{"compound": "orthorhombic Ag2ZnPbS2Te2", "space_group": "Fmm2", "method": "vdW-DF-cx", "computed band-gap energy [eV]": 0.0}
{"compound": "trigonal Lu2O2Te", "space_group": "P-3m1", "system": "biaxial ε∥ = -1%, (10-10) plane", "method": "DD-RSH-CAM+SOC", "computed band-gap energy [eV]": 1.1}
{"compound": "trigonal SrMgZn2Ga2", "space_group": "P-3m1", "method": "r²SCAN+SOC", "computed band-gap energy [eV]": 0.0}
{"compound": "hexagonal lanthanum(III) oxide", "system": "-3% uniaxial deformation along [11-20]", "method": "r²SCAN+D3(BJ)-ATM", "computed band-gap energy [eV]": 4.1, "observed": "unstrained La2O3 (P-3m1): band gap 5.4 eV (single crystal, optical absorption edge)"}
{"compound": "orthorhombic TiCrRu5Ir", "space_group": "Amm2", "system": "at p = 16 GPa", "method": "r2SCAN", "computed band-gap energy [eV]": 0.0}
{"compound": "BaSrBi2O2Se3", "space_group": "Cm", "method": "HSE06", "computed band-gap energy [eV]": 1.9}
{"compound": "wurtzite magnesium telluride", "method": "HSE06", "computed band-gap energy [eV]": 3.3, "observed": "band gap 3.49 eV (β, wurtzite, direct)"}
{"compound": "cubic Sr2AlAsO6", "space_group": "Fm-3m", "system": "-1% uniaxial deformation along [111]", "method": "HSE06", "computed band-gap energy [eV]": 3.4}
{"compound": "tetragonal CsCdBi", "space_group": "P4/nmm", "method": "HSE06", "computed band-gap energy [eV]": 0.0}
{"compound": "GaAl4P2As3", "space_group": "Imm2", "method": "r²SCAN50", "computed band-gap energy [eV]": 4.1}
{"compound": "hexagonal PtCu3", "space_group": "P63/mmc", "method": "LDA", "computed band-gap energy [eV]": 0.0, "observed": "PtCu3 (disordered fcc (A1), Fm-3m): band gap 0 eV (metallic, no gap)"}
{"compound": "BaSr5SSe3Te2", "space_group": "Cm", "system": "-1.6% uniaxial strain along [100]", "method": "SOGGA", "computed band-gap energy [eV]": 1.5}
{"compound": "Be2Cd2Se3S", "space_group": "Cm", "method": "HSE06", "computed band-gap energy [eV]": 2.4}
{"compound": "tetragonal SrYRu2Ge2", "space_group": "P4mm", "system": "fixed SrCaRu2Ge2 cell", "method": "HSE06", "computed band-gap energy [eV]": 0.0}
{"compound": "orthorhombic H5NCl2", "space_group": "Imm2", "method": "GLLB-SC", "computed band-gap energy [eV]": 9.8}
{"compound": "MgAgAs-type TiPtGe", "system": "biaxial ε∥ = +3%, (110) plane", "method": "HSE06", "computed band-gap energy [eV]": 1.3}
{"compound": "ZrTa2W3", "space_group": "P2/m", "method": "PBEsol", "computed band-gap energy [eV]": 0.0}
{"compound": "monoclinic Gd3CsNa2S6", "space_group": "C2/m", "method": "HSE06", "computed band-gap energy [eV]": 3.2}
{"compound": "AuGaSSe", "space_group": "P63mc", "system": "on the lattice of InGaSSe", "method": "HSE06+D3(BJ)", "computed band-gap energy [eV]": 0.0}
{"compound": "Al4PAs2Sb", "space_group": "I-42m", "method": "HSE06", "computed band-gap energy [eV]": 1.8}
{"compound": "SrHfF6", "space_group": "Fm-3m", "system": "on the lattice of CaHfF6", "method": "PBEsol0+SOC", "computed band-gap energy [eV]": 10.4}
{"compound": "rhombohedral ordered PbCdS1.5Se0.5", "space_group": "R-3m", "method": "DSH+SOC", "computed band-gap energy [eV]": 0.8}
{"compound": "cubic HfCo3B", "space_group": "Pm-3m", "method": "mBEEF", "computed band-gap energy [eV]": 0.0}
{"compound": "cubic Cs2AgRhCl6", "space_group": "Fm-3m", "method": "rSCAN", "computed band-gap energy [eV]": 0.9}